According to HSE06@PBE, stishovite (SiO2) (space group P42/mnm) has a calculated band gap of 7.8 eV. When it is measured, the optical gap is 8.75 eV (single crystal, 290 K, optical absorption threshold).